Crystal & Symmetry & observed & Functional & Volume [Å³/atom] \\
\hline
CuS (copper(II) sulphide) & R$\bar{3}$m & CuS (P63/mmc): volume = 16.97 Å³/atom (diffraction) & DFT-r2SCAN & 16.9 \\
SmS2 & Immm & - & DFT-r2SCAN & 24.1 \\
PtAu$_2$Al$_6$ & Immm & - & DFT-PBEsol & 17.7 \\
NaNbO$_3$ (sodium metaniobate) & R$\bar{3}$c & NaNbO3 (Pbcm): volume = 11.88 Å³/atom (diffraction) & r2SCANh & 12.9 \\
V$_3$O$_7$ (trivanadium heptaoxide) & R3m & - & r2SCAN+U & 33.3 \\
CaO (burnt lime) & P6$_3$/mmc & CaO (Fm-3m): volume = 13.94 Å³/atom (298 K, diffraction) & DFT-HSE06 & 13.8 \\
HfTa$_6$O$_{12}$ & Imm2 & - & DFT-r2SCAN & 12.2 \\
VRh & Cmmm & VRh (P4/mmm): volume = 13.58 Å³/atom (diffraction) & DFT-r2SCAN & 13.5 \\
Rb2Te2 & Pbam & - & r2SCAN+rVV10 & 38.9 \\
Zr$_2$BeBN & R3m & - & DFT-r2SCAN & 11.7 \\
In$_7$Se$_2$S$_7$ & C2/m & - & r2SCAN+rVV10 & 22.8 \\
Ta3GaAl & Cmmm & - & r2SCAN+rVV10 & 16.5 \\